First-principles data

Ni2Ge [P-62m] by r2SCAN, harmonic -> lowest zone-center optical phonon frequency from r2SCAN (imaginary modes shown as negative) 105 1/cm, r2SCAN maximum zone-center phonon frequency without the nonanalytic correction 292 1/cm, ω_min at cell-doubling q-points (r2SCAN, negative if imaginary) 66 1/cm, frequency of the leading phonon instability in r²SCAN (negative, 0 if no mode is unstable) 0 1/cm, upper limit of the r2SCAN phonon spectrum 311 1/cm, r²SCAN mean phonon frequency 183 1/cm
RbPbF3 [Amm2] by r2SCAN+rVV10 -> calculated smallest direct gap 4.43 eV
bismuth magnesium oxide (Bi2MgO4) [P4_2/mbc] by r2SCAN -> mean atomic volume 16.1 Å³/atom
Ni2Er3Sb3O14 [C2], temperature: 300 by Boltzmann equation in r2SCAN+U (remark: without scattering by spins) -> r2SCAN+U direction-averaged lattice thermal conductivity κ_L at room temperature 2.69 W/(m·K), smallest principal value of the lattice thermal conductivity tensor at room temperature from the Boltzmann transport equation with r²SCAN+U 2.36 W/(m·K), κ_L,max/κ_L,min at room temperature from the r²SCAN+U phonon BTE 1.30
SrNi2Ge [P63/mmc], (0001) surface, another cut, no spin by r2SCAN -> surface formation energy 1.07 J m-2
AgAuGa2Te4 [I-4] by r2SCAN+rVV10 -> mean atomic volume 29.8 Å³/atom
Na2HgGeS4 [I-42m] by G₀W₀@r2SCAN -> G0W0 electron lifetime at 15 eV above the CBM 0.78 fs
erbium nickel zinc silicide (ErNiZnSi2) [I-4m2], (110) surface, NSP calculation by r2SCAN -> work function φ 4.22 eV
calcium nickel oxide (CaNi2O4) [Pnma] by r2SCAN, harmonic -> lowest zone-center optical phonon frequency from r2SCAN (imaginary modes shown as negative) 83 1/cm, r2SCAN maximum zone-center phonon frequency without the nonanalytic correction 596 1/cm, ω_min at cell-doubling q-points (r2SCAN, negative if imaginary) 50 1/cm, frequency of the leading phonon instability in r²SCAN (negative, 0 if no mode is unstable) 0 1/cm, upper limit of the r2SCAN phonon spectrum 596 1/cm, r²SCAN mean phonon frequency 340 1/cm
BiInS2 [R-3m], (10-17) surface by r2SCAN+rVV10 -> surface formation energy 0.35 J m-2
ilmenite-type MgGeO3 [R-3] by DD-RSH-CAM with spin-orbit coupling -> calculated bandgap energy 7.68 eV; vs experimental value: MgGeO3 (Pbca): optical gap 5.68 eV (polycrystal, 295 K, diffuse reflectance)
iridium boride (IrB) [F-43m] by HSEsol -> calculated bandgap energy 0.53 eV
Mn3NTe [Pm-3m], double counting: fixed, bands: r2scan, kelvin: 600 by r2SCAN+DMFT at 600 K with a fixed double counting -> relative change in resistivity for a tenfold reduction in the assumed scattering rate 3 %, paramagnetic PF (DMFT, 600 K) 2.9 μW/(cm K²), paramagnetic DMFT electronic thermal conductivity at 600 K 4.1 W/(m·K)
tungsten rhenium silicide (WReSi2) [P-6m2] by r2SCAN, with independent particles -> extinction coefficient k of the film at 193 nm 2.73, film RI at 193 nm 2.82, film thickness required to reach an optical density of 3 at 193 nm 37 nm
intermetallic Tb4PtGa12 [Im-3m] by PBEsol, at 300 K with vibrations -> mean atomic volume at room temperature from the PBEsol functional with lattice vibrations 18.39 Å³/atom
scandium zinc aluminum germanide (Sc3ZnAl7Ge) [Pmmm] by r2SCAN -> crystallographic density D_x 3.78 g/cm^3, energy above the lowest-energy combination of other phases 22 meV atom⁻¹, atomization energy per atom 4.01 eV per atom, density of states at the Fermi energy 0.33 per eV per atom
indium niobium molybdenum telluride (InNbMoTe4) [Pbcm], temperature: 300 by Boltzmann equation in PET-MAD, on a structure that the potential relaxed and DFT didn't -> average phonon thermal conductivity at room temperature from Boltzmann transport with an ML potential 1.64 W/(m·K), lattice thermal conductivity along the most conductive direction at room temperature from the Boltzmann transport equation with a machine-learned potential 2.47 W/(m·K), smallest eigenvalue of κ_lat (ML potential, phonon BTE, T = 300 K) 0.37 W/(m·K), κ_L,max/κ_L,min at room temperature (MLIP, BTE) 6.64, mean phonon thermal conductivity κ_ph at room temperature for isotopically pure material (Boltzmann transport, machine-learned force field) 1.68 W/(m·K), mean relative phonon linewidth at room temperature (BTE, machine-learning potential) 1.53 %
delafossite AlCuO2 [R-3m], temperature: 300 by r2SCAN -> largest eigenvalue of κ_lat (r2SCAN, phonon BTE, T = 300 K) 74.10 W/(m·K), average LTC at room temperature excluding isotope scattering, from r2SCAN Boltzmann transport calculations 63.01 W/(m·K), four-phonon scattering fraction for heat-carrying modes at room temperature from the Boltzmann transport equation with r2SCAN 9.8 %, phonon mean free path at 50% cumulative lattice thermal conductivity at room temperature (BTE, r2SCAN) 80.9 nm, lattice thermal conductivity along [001] at room temperature obtained by solving the BTE with r2SCAN force constants 74.10 W/(m·K), ratio of lattice thermal conductivity to coefficient of linear thermal expansion at room temperature (r2SCAN) 9.63 MW/m; vs experimental value: thermal conductivity 3.5 W/(m K) (delafossite, 298 K)
Sc3C4 [Immm] by r2SCAN -> crystallographic density D_x 3.59 g/cm^3, energy above the lowest-energy combination of other phases 55 meV atom⁻¹, atomization energy per atom 6.58 eV per atom, density of states at the Fermi energy 0.23 per eV per atom
Al4ZnAs4S [R3m] by r2SCAN -> mean atomic volume 22.3 Å³/atom
lithium thallium fluoride (Li3TlF6) [R3] by r2SCAN+rVV10 -> magnetization M 0.00 Bohr magnetons per atom
KTeO3 [Fm-3m] by r2SCAN -> bulk modulus 148 GPa
gallium aluminum antimonide (GaAl2Sb3) [Cc], (101) surface by r2SCAN+rVV10 -> surface formation energy 0.74 J m-2
strontium niobium oxide (Sr3NbO5) [P4/mmm] by r2SCAN+rVV10 -> calculated bandgap energy 0.00 eV
calcium antimonide (Ca3Sb2) [P-3m1], temperature: 900, bands: hse06, carriers: holes, doping: 19 by strained cells' stresses (r2SCAN) -> P-wave modulus (AMSET input) 53 GPa
erbium hafnium sulfide (Er2HfS5) [C2/m], temperature: 300 by PBEsol -> c-axis lattice thermal conductivity at room temperature (BTE, PBEsol) 5.47 W/(m·K)
yttrium tin sulfide (Y5SnS4) [I4/m] by r2SCAN+rVV10 -> modulus of elasticity in shear 51 GPa, elastic modulus 128 GPa
Be3PdTe4 [P-4m2] by r2SCAN+rVV10 -> crystallographic density D_x 5.71 g/cm^3, energy above the lowest-energy combination of other phases 43 meV atom⁻¹
manganese zinc phosphide (MnZnP7) [P1] by r2SCAN -> modulus of elasticity in shear 93 GPa, elastic modulus 220 GPa
BaReOsB2 [I-4m2] by r2SCAN -> bulk modulus 100 GPa
InMnAsO6 [P312], temperature: 300 by Boltzmann equation in r2SCAN+U -> mean fractional linewidth ⟨Γ/ω⟩ at room temperature from the r2SCAN+U phonon Boltzmann equation 0.74 %, relative contribution of phonon coherences to the lattice thermal conductivity at room temperature (BTE, r2SCAN+U) 0.97 %
calcium silver iodide (Ca3Ag4I10) [P-1], (001) surface by r2SCAN -> surface formation energy 0.03 J m-2